Computed values

PBEsol+SOC run on zinc molybdenum fluoride (ZnMoF₆) [R3̄, #148] finished: largest spin moment on one atom = 1.678 μB, largest orbital moment on one atom, in size = 0.224 μB
optB86b-vdW+U run on GdScO2 [R-3m], at 12 GPa finished: largest spin moment on one atom = 6.840 μB
optB88-vdW+U run on TaV2MoO6 [R3], at 7.5 GPa (remark: doubtful) finished: largest spin moment on one atom = 2.507 μB
LDA run on sodium manganese tin iodide (Na₂MnSnI₆) [R3, #146] finished: largest spin moment on one atom = 4.208 μB, hole mass (harmonic mean over directions) = 0.548 m_e
DSH run on Ag₂MnSiS₃Se [Cm, #8] finished: largest spin moment on one atom = 4.631 μB
TM run on NaLaVO4 [P4/nmm], -0.75% uniaxial strain along [001] (remark: not the ground state) finished: largest spin moment on one atom = 0.923 μB
LDA run on CaMnBr₄Cl₂ [C2, #5] finished: largest spin moment on one atom = 2.814 μB
HSE06 run on intermetallic TiCrNiAl [F4̄3m, #216], +1.2% uniaxial strain along [001] finished: largest spin moment on one atom = 3.767 μB, energy relative to the unstrained cell = 0.616 meV/atom, uniaxial stress, positive in tension = 1.169 GPa
r2SCAN0 run on silver chromium indium oxide (Ag₂CrInO₄) [C2/m, #12] (remark: not the ground state) finished: largest spin moment on one atom = 2.925 μB
LDA run on Mg2Mn2SeTe3 [P-4m2] (remark: not the ground state) finished: largest spin moment on one atom = 4.747 μB
r2SCAN+D3(BJ) run on copper gold fluoride (CuAu₃F₈) [C2/m, #12] (remark: doubtful: two programs disagree under rVV10) finished: largest spin moment on one atom = 0.686 μB, energy of mixing from AuF2 and CuF2 in the Cmce structure = -10.85 meV/atom
HSE06 run on iron gallium sulfide (FeGa₂S₄) [P4̄2m, #111] (remark: not the ground state) finished: largest spin moment on one atom = 3.540 μB
OFR2 run on SrPbFeNbO6 [F-43m] (remark: not the ground state) finished: largest spin moment on one atom = 4.002 μB
HSE06 run on LaMnAsO₆ [P312, #149] finished: largest spin moment on one atom = 2.727 μB
HSE06 run on Mn₅HgS₂Te₄ [P3m1, #156] (remark: not the ground state) finished: largest spin moment on one atom = 4.687 μB
PBEsol run on dysprosium ruthenium silicide (DyRuSi₃) [I4mm, #107] finished: largest spin moment on one atom = 4.735 μB
M05-2X run on manganese indium gallium telluride (MnInGaTe₄) [I4̄, #82], on the lattice of MgInGaTe4 finished: largest spin moment on one atom = 4.532 μB
RS-DDH run on Fr2Mn2BrCl5 [Amm2] (remark: not the ground state) finished: largest spin moment on one atom = 4.578 μB
PBEsol run on intermetallic Ti₂CuIn [P4/mmm, #123] (remark: doubtful) finished: largest spin moment on one atom = 0.177 μB
LDA run on Mn₂GeSe₄ [I4̄2m, #121] finished: largest spin moment on one atom = 4.237 μB
PBEsol run on ilmenite-type MnGeO3 [R-3] finished: largest spin moment on one atom = 4.137 μB [measured: ordered moment = 4.6 μB (for Mn, at 4.2 K, by neutron diffraction, on a powder)]
LDA+U run on CuGeF₆ [P1̄, #2] finished: largest spin moment on one atom = 0.820 μB
r²SCAN run on platinum nickel oxide (PtNi₃O₆) [R3, #146], +3% biaxial strain in the (0001) plane finished: largest spin moment on one atom = 1.614 μB, energy relative to the unstrained cell = 18.76 meV/atom, mean in-plane stress, positive in tension = 10.18 GPa
HSE06 run on potassium iron fluoride (KFeF₆) [R3̄m, #166] finished: largest spin moment on one atom = 2.619 μB